First-principles data

According to DFT (PBE), W3TaS2Se6 (space group #156) has a calculated E_gap of 0.0 eV.
According to DFT (PBE), In4AlP5 (space group #44) has a calculated E_gap of 0.8 eV. Measurements on Al0.2In0.8P (P63mc) find a band gap of 1.8 eV (nanostructure, 300 K, broad cathodoluminescence peak assigned to the shell).